{"compound": "AlGaIn2P4", "space_group": "R3m, rhombohedral", "system": "on the lattice of In2GaAlAs4", "method": "DFT-LDA", "calculated smallest direct gap [eV]": 0.363}
{"compound": "AlTaS4", "space_group": "Cmmm", "method": "SevenNet-0 (machine-learned potential)", "remark": "without LO-TO splitting", "top optical phonon [cm⁻¹]": 403}
{"compound": "YNi2F8", "space_group": "I-42m", "method": "PBE+U", "net moment [μB per atom]": 0.5}
{"compound": "CrOPdSe", "space_group": "Pm, monoclinic", "system": "+3% uniaxial strain along [100], other dimensions held", "method": "DFT-LDA", "calculated band gap [eV]": 0.0}
{"compound": "Hf3MoN4", "space_group": "Imm2", "system": "on the lattice of Hf3ZrN4", "method": "DFT (PBE)", "density of states within about 0.2 eV of the Fermi level [states/eV per atom]": 0.450}
{"compound": "B1 SrTe", "system": "+2% uniaxial strain along [111], other dimensions held", "method": "CHGNet 0.3.0 (machine-learned potential)", "energy relative to the unstrained cell [meV/atom]": 0.944, "uniaxial stress, positive in tension [GPa]": 0.439}
{"compound": "CoMnNiPt", "space_group": "Pmmm, orthorhombic", "method": "r2SCAN meta-GGA", "density of states within about 0.2 eV of the Fermi level [states/eV per atom]": 0.540, "spin polarisation near the Fermi level [%]": -34.69, "largest spin moment on one atom [μB]": 3.711}
{"compound": "SnPb3Te4", "space_group": "R3m", "lab value": "Sn0.25Pb0.75Te (alloy, Fm-3m): highest zone-centre phonon 35.7 cm⁻¹ (film, 300 K, infrared reflectivity)", "method": "DFT (PBEsol)", "remark": "without LO-TO splitting", "top optical phonon [cm⁻¹]": 85}
{"compound": "AlAs2Ga3Sb2", "space_group": "Cm, monoclinic", "method": "DFT (PBEsol)", "energy of formation [eV per atom]": -0.2}
{"compound": "Hf2N4NbTi", "space_group": "Imma, orthorhombic", "system": "Imma order with 62% unlike pairs", "method": "r2SCAN meta-GGA", "energy of formation [eV per atom]": -1.8}
{"compound": "NaLaBiI", "space_group": "P4/mmm", "method": "DFT (PBE)", "volume [Å³ per atom]": 36}
{"compound": "GeO6SiTi", "space_group": "P2, monoclinic", "method": "HSE06 hybrid DFT", "calculated smallest direct gap [eV]": 6.090}
{"compound": "SnSi3O8", "space_group": "C2", "method": "r2SCAN meta-GGA", "remark": "doubtful: it includes the strain energy of another functional's geometry", "energy of formation [eV per atom]": -2.6}
{"compound": "InO3Sc", "space_group": "P63/mmc, hexagonal", "method": "PET-MAD-S 1.6 (machine-learned potential)", "volume [Å³ per atom]": 13}
{"compound": "CPTiW", "space_group": "R3m, rhombohedral", "method": "DFT (PBEsol)", "density of states within about 0.2 eV of the Fermi level [states/eV per atom]": 0.523, "mean Fermi velocity [10⁵ m/s]": 3.917}
{"compound": "ordered Hf0.5Ti0.5Cl4", "space_group": "P2, monoclinic", "method": "DFT-LDA", "remark": "doubtful", "mean electron mass [electron masses]": 4.46}
{"compound": "TiTaAl4", "space_group": "Imma", "system": "+3% uniaxial strain along [010]", "method": "DFT (PBEsol)", "volume [Å³ per atom]": 16}
{"compound": "IrCo2Ni", "space_group": "P3m1", "method": "PET-OMat-S (machine-learned potential)", "bulk modulus [GPa]": 209}
{"compound": "Al2GaIn3Se6", "system": "isolated sheet, +2.25% uniaxial strain along a shortest lattice vector, other dimensions held", "method": "HSE06@PBE", "calculated band gap [eV]": 2.2}
{"compound": "AlNi2Sb", "space_group": "P4mm, tetragonal", "system": "+3% biaxial strain in the (100) plane, other dimensions held", "method": "DFT (PBE)", "mean distance to the nearest neighbour [Å]": 2.527, "shortest distance from Al to its first shell of neighbours [Å]": 2.454, "longest distance from Al to its first shell of neighbours [Å]": 3.079}
{"compound": "hexagonal CdTe", "system": "+1% biaxial strain in the (11-20) plane", "lab value": "unstrained CdTe (F-43m): volume 34.01 Å³/atom (diffraction)", "method": "bond-order (force field)", "volume [Å³ per atom]": 34}
{"compound": "Al4GeMgN6", "space_group": "Cm, monoclinic", "system": "on the lattice of MgAl4ZrN6", "method": "DFT (PBEsol)", "mean electron mass [electron masses]": 0.27}
{"compound": "CaO6SrZr2", "space_group": "Imm2, orthorhombic", "system": "at 15 GPa", "method": "DFT-LDA", "volume [Å³ per atom]": 12}
{"compound": "tausonite (O3SrTi)", "system": "+2.25% uniaxial strain along [111]", "lab value": "unstrained O3SrTi (perovskite, Pm-3m): smallest direct gap 3.75 eV (ellipsometry)", "method": "HSE06 hybrid DFT", "calculated smallest direct gap [eV]": 3.444}
{"compound": "BaCuSnTe4", "space_group": "I-4", "method": "MS2", "density of states within about 0.2 eV of the Fermi level [states/eV per atom]": 0.554}
{"compound": "ordered Cd0.5Zn0.5O", "space_group": "R3m, rhombohedral", "method": "DFT (PBEsol)", "remark": "doubtful: it includes the strain energy of another functional's geometry", "energy of formation [eV per atom]": -1.2}
{"compound": "Br2CsHgI", "space_group": "P4/mmm, tetragonal", "method": "DFT (PBEsol)", "density of states within about 0.2 eV of the Fermi level [states/eV per atom]": 0.151}
{"compound": "LaN4TaZn2", "space_group": "I-4m2, tetragonal", "system": "at 6 GPa", "method": "DFT (PBEsol)", "calculated band gap [eV]": 0.0}
{"compound": "alpha-BiFeO3", "system": "-0.75% biaxial strain in the (0001) plane", "lab value": "unstrained BiFeO3 (R3c): ordered moment 3.8 μB (for Fe, approximate)", "method": "DFT (PBEsol)", "largest spin moment on one atom [μB]": 3.598, "energy relative to the unstrained cell [meV/atom]": 1.506, "mean in-plane stress, positive in tension [GPa]": -2.398}
{"compound": "Al3As2InP2", "space_group": "R3m, rhombohedral", "system": "at 2 GPa", "method": "DFT (PBEsol)", "change in volume [%]": -2.526}
{"compound": "ordered Sn1.5Ge0.5C", "space_group": "I-4m2, tetragonal", "system": "-2% uniaxial strain along [110]", "method": "PBE+D3(BJ)", "density of states within about 0.2 eV of the Fermi level [states/eV per atom]": 0.133, "energy relative to the unstrained cell [meV/atom]": 2.411, "uniaxial stress, positive in tension [GPa]": -1.834}
{"compound": "Mg5O6Zn", "space_group": "Cmmm, orthorhombic", "system": "at 7.5 GPa", "method": "r2SCAN meta-GGA", "hole mass (harmonic mean over directions) [m_e]": 0.821}